First-principles data

crystal & space group & case & method & remark & computed electronic band gap [eV] & experimental value \\
\hline
monoclinic MgCu$_{2}$SiSe$_{3}$Te & Cm & (010) surface plane, 4.1 Å film & HSE06 & - & 2.56 & - \\
tetragonal YTi$_{2}$Al$_{4}$ & I4/mmm & (100) surface plane, 10.3 Å film & r²SCAN & - & 0.00 & - \\
monoclinic In$_{2}$Sb$_{4}$Se$_{4}$Te$_{5}$ & Cm & - & HSEsol & - & 0.40 & - \\
tetragonal ordered Hf$_{0.8}$Zr$_{0.2}$C & I4/m & (110) surface plane, 20.7 Å film & HSEsol & - & 0.00 & - \\
tetragonal Ba$_{2}$Ni$_{3}$PdP$_{8}$ & P-4m2 & - & HSE06 & - & 0.00 & - \\
Co2Cu2Al & R-3m & (10-11) surface, 6.6 Å film & HSEsol & - & 0.00 & - \\
monoclinic PbSbO$_{2}$I & P2$_{1}$/m & - & AM05 & - & 2.28 & PbSbO2I (alloy, I4/mmm): band gap 2.48 eV (UV/Vis diffuse reflectance) \\
monoclinic K$_{4}$AuCuP$_{2}$ & C2/m & - & r²SCAN & - & 1.24 & - \\
tetragonal Ti$_{4}$MoC$_{4}$ & I4/m & (100) surface plane, 13.5 Å film & PBEsol & - & 0.00 & - \\
CuAl$_{8}$ & - & (100)-oriented slab, about 8 Å thick ({110} on the underlying cubic axes), with Ti for the outermost Al & HSE06 & - & 0.00 & - \\
monoclinic Ga$_{8}$Al$_{3}$ & C2/m & (100) surface plane, 12.8 Å film & HSE06 & - & 0.00 & - \\
CrPd$_{3}$Cu$_{3}$ & - & (0001)-oriented slab, about 11 Å thick (on the ordered crystal's own axes), with V for the outermost Cr & HSE06 & - & 0.00 & - \\
Ti$_{4}$Mo$_{3}$ & - & (10-11)-oriented slab, about 11 Å thick ({433} on the underlying cubic axes), with Ta for the outermost Ti & HSE06 & - & 0.00 & - \\
Ca2SiS4 & Fddd & - & HSE06 & - & 3.73 & - \\
tetragonal NdCrO$_{4}$ & I4$_{1}$/amd & (110) surface plane, 5.1 Å film & HSE06 & doubtful & 2.35 & - \\
α-quartz GeO$_{2}$ & - & - & DD-RSH-CAM & - & 7.95 & band gap 6.6 eV (hexagonal, quartz type) \\
ZrOsFeSn & P-43m & - & HSE06 & - & 1.18 & - \\
rhombohedral MgAg$_{3}$In$_{3}$ & R-3 & (10-11) surface plane, 12.7 Å film & PBEsol & - & 0.00 & - \\
Nb4InC2Se & P-6m2 & (11-20) surface, 4.8 Å film & PBEsol & - & 0.00 & - \\
tetragonal Sc$_{3}$PtNi$_{2}$ & P4/mmm & (101) surface plane, 12.0 Å film & HISS & - & 0.00 & - \\
LaCuNiGe2 & I-4m2 & - & r²SCAN & - & 0.00 & - \\
GaBr$_{2}$ & - & (001)-oriented slab, about 10 Å thick, with I for the outermost Br & HSEsol & - & 3.44 & - \\
tetragonal Ca$_{3}$SnO & P4/mmm & - & HSE06 & - & 0.41 & - \\
tetragonal AuSn$_{5}$P$_{4}$ & I4/mmm & (100) surface plane, 3.9 Å film & PBEsol & - & 0.00 & - \\
InAl2GaAs2P2 & Pmm2 & - & WC & - & 1.05 & - \\
orthorhombic BaPb$_{4}$S$_{5}$ & Immm & - & MS1 & - & 1.32 & - \\
Y3NbO7 & C2221 & - & WC & - & 2.90 & - \\
cubic TiIrPdCu & F-43m & - & HSE12s & - & 0.00 & - \\
rock-salt VN & Fm-3m & - & v2-sregTM & - & 0.00 & band gap 0 eV (NaCl type, a metal, no gap) \\
cubic TiRuRhZn & F-43m & (110) surface plane, 6.4 Å film & HSE06 & - & 0.00 & - \\
tetragonal FrNa$_{2}$SbS$_{4}$ & I-42m & - & r2SCAN+rVV10 & - & 2.72 & - \\
Pd7Cu4In & P-1 & - & PBEsol & - & 0.00 & - \\